Simulation summary

We ran PET-OMat-S (machine-learned potential) on cubic intermetallic NdLaCrGa6 (space group F-43m) and found that its modulus of rigidity (Hill average) is 28.86 GPa, its Hill-averaged Young's modulus is 75.83 GPa, its C11 is 144.9 GPa, its C12 is 29.41 GPa and its C44 is 17.42 GPa.
We ran PET-OMat-S (machine-learned potential) on Cu2GaAl2 (space group P3m1) and found that its modulus of rigidity (Hill average) is 29.01 GPa, its Hill-averaged Young's modulus is 78.83 GPa, its C11 is 142.2 GPa, its C12 is 81.09 GPa, its C13 is 53.35 GPa and its C33 is 176.7 GPa.
We ran MACE-MPA-0 (machine-learned potential) on tetragonal In2PAs (space group P-4m2) and found that its modulus of rigidity (Hill average) is 24.39 GPa, its Hill-averaged Young's modulus is 64.56 GPa, its total energy with respect to the P3m1 structure is -0.40 meV/atom, its ν (Hill average) is 0.323, its theoretical Vickers hardness (H_v, empirical model) is 3.683 GPa and its longitudinal sound speed in the polycrystalline material is 4.341 km/s.
We ran PET-OMat-S (machine-learned potential) on tetragonal intermetallic RuIrCo2 (space group P4/mmm) and found that its modulus of rigidity (Hill average) is 142.1 GPa, its Hill-averaged Young's modulus is 351.8 GPa, its C11 is 347.1 GPa, its C12 is 135.6 GPa, its C13 is 174.0 GPa and its C33 is 357.1 GPa.
When MoTiCN (space group P4/mmm) is calculated with PET-OMat-S (machine-learned potential), the modulus of rigidity (Hill average) is 123.0 GPa, the Hill-averaged Young's modulus is 322.5 GPa, the C11 is 408.9 GPa, the C12 is 283.3 GPa, the C13 is 140.1 GPa and the C33 is 616.9 GPa.
We ran SevenNet-0 (machine-learned potential) on trigonal Al3GaAs2Sb2 (space group P3m1) and found that its modulus of rigidity (Hill average) is 21.04 GPa, its Hill-averaged Young's modulus is 55.63 GPa, its C11 is 75.80 GPa, its C12 is 38.77 GPa, its C13 is 35.07 GPa and its C33 is 102.4 GPa.
When monoclinic Sn4Ge2Se3Te3 (space group P2/m) is calculated with PET-MAD-S 1.6 (machine-learned potential), the modulus of rigidity (Hill average) is 26.79 GPa, the Hill-averaged Young's modulus is 67.18 GPa, the ν (Hill average) is 0.254, the longitudinal sound speed in the polycrystalline material is 3.655 km/s, the polycrystalline transverse sound velocity is 2.099 km/s and the Debye temperature derived from elastic moduli is 228.0 K.
When tetragonal intermetallic CoAgAl2 (space group P4/mmm) is calculated with PET-OMat-S (machine-learned potential), the modulus of rigidity (Hill average) is 49.76 GPa, the Hill-averaged Young's modulus is 130.6 GPa, the C11 is 187.9 GPa, the C12 is 91.44 GPa, the C13 is 97.04 GPa and the C33 is 124.2 GPa.
When fluorite-type Al2Pt is calculated with PET-MAD-S 1.6 (machine-learned potential), the modulus of rigidity (Hill average) is 33.26 GPa, the Hill-averaged Young's modulus is 91.74 GPa, the C11 is 170.0 GPa, the C12 is 104.6 GPa and the C44 is 33.64 GPa.
When monoclinic intermetallic MnFe3 (space group P2/m) is calculated with PET-OMat-S (machine-learned potential), the modulus of rigidity (Hill average) is 80.61 GPa, the Hill-averaged Young's modulus is 209.1 GPa, the ν (Hill average) is 0.297, the longitudinal sound speed in the polycrystalline material is 5.815 km/s, the polycrystalline transverse sound velocity is 3.125 km/s and the Debye temperature derived from elastic moduli is 464.5 K.
Experimentally, LiBr (Fm-3m) has a Poisson's ratio of 0.267 (single crystal, 300 K) and a longitudinal speed of sound of 3.62 km/s (at 298 K). Experimentally, LiBr (NaCl structure, Fm-3m) has a Young's modulus of 37.67 GPa (polycrystal, 298 K, Voigt-Reuss-Hill average of single-crystal constants, from single-crystal elastic constants). Experimentally, LiBr (rock salt, Fm-3m) has a shear modulus of 14.7 GPa (300 K, Hill average of single-crystal elastic constants, ultrasonic pulse). When LiBr (space group F-43m) is calculated with PBE+D3(BJ), the modulus of rigidity (Hill average) is 6.00 GPa, the Hill-averaged Young's modulus is 16.53 GPa, the energy difference ΔE vs. the rock salt (B1) structure is 74.61 meV/atom, the ν (Hill average) is 0.377 and the longitudinal sound speed in the polycrystalline material is 3.210 km/s.
As measured, HAlO2 (Pmn21) has a shear modulus of 145.2 GPa (single crystal, Brillouin scattering). We ran MACE-MPA-0+D3(BJ) (machine-learned potential) on orthorhombic HAlO2 (space group Pnnm) and found that its modulus of rigidity (Hill average) is 156.1 GPa, its Hill-averaged Young's modulus is 379.6 GPa and its total energy with respect to the Pnma structure is 19.95 meV/atom.